Simulation summary

With PBEsol, we obtain for hexagonal Nb2Ni3Ge (P63/mmc) a formation energy of -0.39 eV per atom.
Calculations on trigonal CaBeAsI (P-3m1) with r2SCAN yield a hole mass in the heaviest direction of 21.91 mₑ, a holes' distance to the next band at their edge of 0.00 eV, an electrons' least distance to the next band, among the states near their edge of 0.47 eV, a holes' least distance to the next band, among the states near their edge of 0.00 eV and a mean hole mass within the layers in r2SCAN of 0.47 mₑ.
With r2SCAN, of the electrons alone, we obtain for RbAgTa2O6 (R3m) a refractive index of 2.308 and a birefringence of 0.021.
With HSE06, we obtain for tetragonal LiMnBi (P4/nmm) a computed least direct gap of 1.20 eV.
With r2SCAN+rVV10, we obtain for Cs2Cu5Se4 (Cmcm) a magnetic moment of 0.00 μB per atom.
With r2SCAN+rVV10, we obtain for orthorhombic ReTc5Sn2As12 (Cmc21) (remark: without LO-TO splitting) a highest zone-center phonon of 328 cm⁻¹.
With r2SCAN, we obtain for rhombohedral NaZn3ScS5 (R3m) a density of 3.54 g/cm³, an energy above competing phases of 32 meV/atom and a cohesive energy of 3.79 eV/atom.
With r2SCAN, we obtain for rhombohedral Cs2Cd6As5 (R3m) a magnetic moment of 0.00 μB per atom.
Calculations on orthorhombic CaNiN2 (Amm2) with r2SCAN yield a formation energy of -0.36 eV per atom.
With r2SCAN, we obtain for SrCuScS3 (Cmcm) an electronic permittivity of 6.83, a lowest optical vibration at Γ of 69 cm⁻¹ and a highest vibration at Γ, with the longitudinal shift of 345 cm⁻¹.
Calculations on orthorhombic CsAgZrSe3 (Cmcm) with HSE06 yield a computed band gap of 1.07 eV.
With GW (G0W0 from r2SCAN), we obtain for orthorhombic InAl2As3 (Imm2) a computed band gap of 2.14 eV.
With r2SCAN+rVV10, we obtain for Rb4(N3)3I (I4/mmm) a magnetic moment of 0.00 μB per atom.
Calculations on trigonal SrCa2Mg6N6 (P-31m) with HSE06 yield a computed band gap of 3.11 eV.
Calculations on wurtzite gallium phosphide (P63mc) with r2SCAN with independent particles and r2SCAN's gap, where absorption reaches 1 per μm yield a photon energy at which absorption reaches 1 per μm of 2.50 eV.
Calculations on SeO2 (Pbcm) with r2SCAN+rVV10 yield a computed least direct gap of 3.90 eV.
With r2SCAN, we obtain for trigonal TaNbSn (P3112) a volume of 19.2 Å³ per atom.
Calculations on TiP-type zirconium monoarsenide (P63/mmc) with r2SCAN yield a phonon-limited resistivity at 300 K of 37.0 μΩ cm. In the lab, it shows a resistivity of 393 μΩ cm (powder, 300 K, four-lead).
With r2SCAN, of the electrons alone, we obtain for hexagonal LiSrP (P63/mmc) a refractive index of 2.641 and a birefringence of 0.240.
With r2SCAN+rVV10, we obtain for orthorhombic Ba3GeBr2 (Immm) a formation energy of -1.62 eV per atom.
With a learned potential, quasi-harmonic to first order, on a structure that the potential relaxed and DFT didn't, we obtain for hexagonal MgCoNi2B2 (P6222) a mean linear thermal expansion at 300 K by a learned potential of 9.8 10⁻⁶/K, a mean linear thermal expansion from 300 to 1000 K by a learned potential of 11.4 10⁻⁶/K, a mean Grüneisen parameter at 300 K by a learned potential of 1.68, a thermal pressure coefficient at 300 K by a learned potential of 5.63 MPa/K, a thermal expansion along a at 300 K by a learned potential of 10.9 10⁻⁶/K and a thermal expansion along b at 300 K by a learned potential of 10.9 10⁻⁶/K.
Calculations on orthorhombic CsGeIBr2 (Cmcm) with r2SCAN+rVV10 yield a computed band gap of 0.76 eV.
With PBEsol, we obtain for orthorhombic RaBaCu4As4 (Cmmm) a formation energy of -0.50 eV per atom.
Calculations on cubic TlSbO3 (Fd-3m) with r2SCAN+rVV10 yield a density of 8.41 g/cm³, an energy above competing phases of 49 meV/atom and a cohesive energy of 4.12 eV/atom.